Computed values

formula & symmetry & functional & result & experiment \\
\hline
Au3O2(CO3) & C2/m & HSE06 hybrid DFT & calculated direct band gap 1.68 eV & - \\
NaNiO2 & C2/c & HSE06 hybrid DFT & mean atomic volume 10 A^3/atom & NaNiO2 (C2/m): volume 9.98 Å³/atom (diffraction) \\
Sc$_2$BaO$_4$ & No. 15 & r2SCAN meta-GGA & mean atomic volume 14 A^3/atom & volume 14.05 Å³/atom (diffraction) \\
VMnLiO$_4$ & No. 24 & r²SCAN+U & E$_{form}$ -2.3 eV/atom & - \\
Sn$_8$AgPd$_3$ & No. 221 & r2SCAN meta-GGA & mean atomic volume 23 A^3/atom & - \\
Dion–Jacobson layered perovskite Nb$_2$LaCsO$_7$ & - & r2SCAN meta-GGA & total magnetic moment per atom 0.0 μB per atom & - \\
KVO2 & R-3m & r2SCAN meta-GGA & bulk modulus B 120 GPa; shear elastic modulus 70 GPa; Young's modulus of elasticity 176 GPa & - \\
Ga$_2$Ni$_2$La & No. 139 & DFT-LDA & total magnetic moment per atom 0.0 μB per atom & - \\
Ge$_5$B$_2$O$_9$Te$_4$ & No. 1 & DFT (PBE) & total magnetic moment per atom 0.0 μB per atom & - \\
monoclinic LiBO$_2$ & - & r²SCAN+rVV10 & mean atomic volume 9 A^3/atom & volume 9.26 Å³/atom (diffraction) \\
rhombohedral MgTiNi$_2$Sb$_2$ & #160 & r2SCAN meta-GGA & ρ 6.79 g/cc; cohesive energy (E$_{coh}$) 4.07 eV/atom & - \\
Na3BN2 & C2/m & r2SCAN meta-GGA & total magnetic moment per atom 0.0 μB per atom & - \\